Simulation summary

Task: estimate the PBEsol result for a (010)-oriented surface of titanium orthosilicate (Cmmm, no. 65) (9.5 Å film).
Answer: computed energy gap 0.58 eV

Q: What does PBE give for Ti₂MoCo₂Si₃ (Cmcm, no. 63)?
A: The computed energy gap is 0.00 eV.

Task: estimate the r2SCAN+D4 result for a nanosheet of Al₂SeS (R3m, no. 160) (3 layers).
Answer: computed energy gap 1.85 eV

Q: What does HSE06@PBE give for a (100)-oriented surface of wurtzite-derived zinc silicon nitride (10.5 Å film)?
A: The computed energy gap is 3.45 eV.

Task: estimate the HSE06 result for In2Ga3AlN6 (Pm).
Answer: computed energy gap 1.67 eV

Q: What does HSE06 give for a (010)-oriented surface of brookite titanium(IV) oxide (13.9 Å film)?
A: The computed energy gap is 3.71 eV.
Measurements on bulk TiO2 (brookite, Pbca) find a band gap of 3.2 eV (approximate).

Q: What does PBE give for a (110) film of GaAs (about 8 Å thick)?
A: The computed energy gap is 0.98 eV.

Q: What does PBE0 give for a (110)-oriented surface of cadmium pyrovanadate (C2/m, no. 12) (5.5 Å film)?
A: The computed energy gap is 4.87 eV.

Q: What does PBEsol give for Cd₁₂Se₉Te₂S (Cm, no. 8)?
A: The computed energy gap is 0.64 eV.

Task: estimate the r2SCAN result for rhombohedral lanthanum aluminium oxide (R3̄c, no. 167).
Answer: computed energy gap 4.40 eV
When it is measured, the band gap is 5.6 eV (single crystal, optical measurement).

Task: estimate the HSE06 result for Na₂Li₄MnCl₈ (I4/mmm, no. 139).
Answer: computed energy gap 5.56 eV

Q: What does r2SCAN+D3(BJ) give for Ge₃Si (Imm2, no. 44)?
A: The computed energy gap is 0.43 eV.